Compound & Space group & Case & Method & Remark & Result & experiment \\
\hline
chalcopyrite CuAlSe2 & - & tellurium at the aluminum position (Te_{Al}), 1 in 8 & DFT (r2SCAN) & doubtful & calculated maximum gap around the Fermi energy 0.457 eV & undoped CuAlSe2 (I-42d): band gap 2.67 eV (295 K) \\
Sr2MgS3 & P-3m1 & (10-10) facet, 14.0 Å film & HISS & - & conduction band minimum below the vacuum level 2.35 eV & - \\
RbClF & I4/mmm & (100) surface, 7.9 Å film & hybrid DFT (HSE06) & - & γ_surf 0.30 J m-2 & - \\
Zr4GaSi & I422 & neutral native zirconium interstitial (Zr_{i}), 24-atom cell & DFT (PBEsol) & - & DOS within ~0.4 eV of EF 0.716 states/eV per atom & - \\